Calculated properties

HfZr2TiO8 (P-42m)
functional: HSE
calculated E_gap: 5.17 eV

Zr6C5 (C2/m), on the lattice of Ti6C5
functional: HSE
calculated E_gap: 0.00 eV

Ni4Au (C2/m, No. 12), on the lattice of Pt4Au
functional: HSE
calculated E_gap: 0.00 eV

CaIn2O4 (calcium indate) (P21/m, No. 11)
functional: rMS-RPBEl
calculated E_gap: 2.20 eV
experiment: CaIn2O4 (Pnma): band gap 3.2 eV (powder, approximate, RuO2-loaded photocatalyst)

AgCNS (R3m, No. 160), +1% uniaxial strain along [1-100]
functional: HLE17
calculated E_gap: 3.76 eV
experiment: AgCNS (C2/c): band gap 3.4 eV (powder, nanostructure, diffuse reflectance)

Hf3AgCu2 (P4/mmm, No. 123)
functional: TM
calculated E_gap: 0.00 eV

Pt5Al (P-62m, No. 189)
functional: optB86b-vdW
calculated E_gap: 0.00 eV

Al7As5Sb2 (I-4m2, No. 119)
functional: CAM-B3LYP
remark: doubtful: the k-mesh, or the interpolation on it, may be too coarse
calculated E_gap: 6.41 eV

GaAl2Sb3 (I-4m2, No. 119), at 1 GPa
functional: evGW@r²SCAN
remark: doubtful: the pseudopotential, basis or grid may have caused an error
calculated E_gap: 1.56 eV

Hf2Ti2Se3S5 (P1)
functional: HISS
calculated E_gap: 1.15 eV

Ba5Bi2OSe (P4/mmm, No. 123), on the lattice of Ba5Bi2OTe
functional: SCAN0
calculated E_gap: 1.84 eV

SrB2PtO6 (R-3, No. 148), +1% biaxial strain in the (11-20) plane
functional: GGA-PBEsol
calculated E_gap: 2.26 eV

CuHg2AlTe4 (I-4, No. 82)
functional: HSE
calculated E_gap: 0.96 eV

NiZnAl (Imma, No. 74)
functional: r²SCAN
calculated E_gap: 0.00 eV

B2PAs (Pmc21, No. 26), +2.4% biaxial strain in the (001) plane
functional: HSE
calculated E_gap: 1.38 eV

Hg2SSe (I-42d)
functional: N12
calculated E_gap: 0.00 eV

BaBi2O6 (P-31m, No. 162)
functional: evGW@r²SCAN
calculated E_gap: 3.80 eV
experiment: band gap 2.6 eV (powder, 295 K, diffuse reflectance)

RbICl2 (rubidium dichloroiodide) (P63/mmc, No. 194), on the lattice of KICl2
functional: DD-RSH-CAM
calculated E_gap: 5.46 eV

CsRb2Br3F6 (C2/m, No. 12)
functional: PBEsol+D3
calculated E_gap: 2.72 eV

LiYSe2 (P4/mmm, No. 123)
functional: GW (G₀W₀@r²SCAN)
calculated E_gap: 1.38 eV

BaS3 (barium trisulfide) (Aea2, No. 41), -1.2% uniaxial strain along [010]
functional: DD-PBE0+SOC
calculated E_gap: 2.65 eV
experiment: BaS3 (P-421m): band gap 2.6 eV (film, 295 K, optical transmission)

beta-cristobalite-type germanium dioxide (I-42d, No. 122), +1% biaxial strain in the (001) plane
functional: GLLB-SC
calculated E_gap: 6.93 eV
experiment: unstrained GeO2 (rutile, P42/mnm): band gap 4.6 eV

SnSi3 (R3m, No. 160), +1.6% biaxial strain in the (0001) plane
functional: HSE
calculated E_gap: 0.79 eV

ZnIn2SnO6 (R3, No. 146), +2.4% uniaxial strain along [0001], other dimensions held
functional: r²SCAN0
calculated E_gap: 3.97 eV